## Ag [Fm-3m]
PBEsol results
volume: 16.6 Å³/atom
measured: volume = 17.05 Å³/atom (293 K, diffraction)

## 10H-lead iodide, sheet, number of layers: 3
PBE0@PBE results
theoretical smallest valence-to-conduction band gap at the same k-point: 3.700 eV
measured: PbI2 (R-3m): band gap = 2.98 eV (film, 1 layer, scanning tunnelling spectroscopy)

## rhombohedral MgZn₃Sn₂Si₂O₁₂ [R3, rhombohedral]
MACE-MPA-0+D3(BJ) (machine-learned potential) results
C44: 21.57 GPa
ω_max(Γ) of the simulation cell: 723.2 cm-1
mixing energy relative to Zn₂SnSiO₆ and Mg₂SnSiO₆ in the R3 structure: -2.087 meV per atom
Poisson's ratio (Voigt–Reuss–Hill average): 0.361
vL (polycrystal): 6.141 km s⁻¹
transverse wave speed cT in a polycrystalline solid: 2.865 km s⁻¹

## alpha-beryllium oxide (101̄0) surface, film thickness 11.7 Å
SevenNet-0 (machine-learned potential) results
surface energy: 1.21 J/m2